- Pb2Zn2S3Te in Pm, monoclinic, cell parameters taken from Pb2Cd2S3Te: r²SCAN lowest zone-center optical phonon frequency (negative if imaginary) 32.30 cm^-1
- SrAg2Te2 in I4/mmm: r²SCAN V/N 27.9 Å3/atom
- Hf4NiZn in Cmmm: MACE-MPA-0 (machine-learned potential) (remark: without LO-TO splitting) highest optical phonon frequency at Γ 161 cm^-1
- YB2C2 in I4/mcm, tetragonal: DFT-LDA V/N 9.8 Å3/atom
- LaBi2O4I in P4/mmm, tetragonal: GGA-PBEsol formation energy per atom -2.02 eV atom⁻¹
- ordered Co4Si0.5Ge0.5 in P4/m, tetragonal: r²SCAN formation energy per atom -0.06 eV atom⁻¹
- Ge2As2O in Cmc21, orthorhombic: r²SCAN0+SOC V/N 21.4 Å3/atom
- PbBe7S5Se3 in P3m1, trigonal: r²SCAN0+SOC V/N 17.1 Å3/atom
- ilmenite-type MgSiO3, +3% [0001] uniaxial strain: GGA-PBEsol strain energy 7.550 meV/atom, uniaxial stress σ (positive in tension) 9.419 GPa
- Ga2Al2P3As in R3m, rhombohedral: r²SCAN lowest zone-center optical phonon frequency (negative if imaginary) 66.72 cm^-1, average lattice thermal conductivity at room temperature 41.80 W/m-K, basal-plane (⊥ c) lattice thermal conductivity at room temperature 46.91 W/m-K, c-axis component of the lattice thermal conductivity tensor at room temperature 31.58 W/m-K, average lattice thermal conductivity of the isotopically pure crystal at room temperature 42.87 W/m-K
- CaIn2TiO6 in R3, rhombohedral: r²SCAN V/N 12.4 Å3/atom
- CdZn4Te5 in Imm2: HSE calculated band-gap energy 2.03 eV
- Rb2TiBr6 in Fm-3m, cubic: HSE calculated band-gap energy 2.66 eV
- C54 TiSi2 in Fddd, orthorhombic, uniaxially strained by +2.4% along [100], zero transverse strain: TM calculated band-gap energy 0.00 eV [expt.: unstrained TiSi2 (Fddd): band gap 0 eV (a metal, no gap)]
- ordered V5In0.5Ga0.5 in C2/m, monoclinic: HSE formation energy per atom -0.10 eV atom⁻¹
- AcSCl in F-43m, cubic, +1% biaxial strain parallel to (111): r²SCAN lowest zone-center optical phonon frequency (negative if imaginary) 146.3 cm^-1, mean clamped-ion dielectric constant 4.310, n_avg (long-wavelength limit, mean over directions) 2.076, optical birefringence (extraordinary minus ordinary) 0.001
- KCuH2 in I-42d, tetragonal: GGA-PBEsol directional harmonic mean hole mass ⟨1/m_h*⟩⁻¹ 0.605 m₀, isotropic shear modulus μ (Hill approximation) 16.29 GPa, Young's modulus (Voigt–Reuss–Hill average) 42.30 GPa, C11 73.30 GPa, C12 9.66 GPa
- Ca4BiTe2I in I4/mmm, tetragonal: HLE16 effective mass of electrons 0.52 m₀
- AlB4N5 in I-4m2, tetragonal, under 2.5 GPa: r²SCAN lowest zone-center optical phonon frequency (negative if imaginary) 256.8 cm^-1, average lattice thermal conductivity at room temperature 250.2 W/m-K, basal-plane (⊥ c) lattice thermal conductivity at room temperature 305.8 W/m-K, average lattice thermal conductivity of the isotopically pure crystal at room temperature 293.4 W/m-K
- Nb2AlC in R-3m, rhombohedral, +3% (0001) biaxial strain, out-of-plane dimension fixed: HSE (remark: without LO-TO splitting) highest optical phonon frequency at Γ 631 cm^-1
- Cu2CdGeSTe3 in Cm, monoclinic: SevenNet-0 (machine-learned potential) (remark: without LO-TO splitting) highest optical phonon frequency at Γ 285 cm^-1
- LiO2Cl in Cmcm, orthorhombic, under 3 GPa: HSE06+D3 calculated band-gap energy 4.45 eV
- Rb2Be2Br5Cl in Cm, monoclinic: AM05 (remark: doubtful: it includes the strain energy of another functional's geometry) energy of mixing ΔE_mix (reference states: RbBeCl3 and RbBeBr3, both in space group Cmc21) -0.410 meV/atom
- ordered Mg0.8Cd0.2O in C2/m, monoclinic: GGA-PBEsol Debye temperature from elastic wave velocities 689.5 K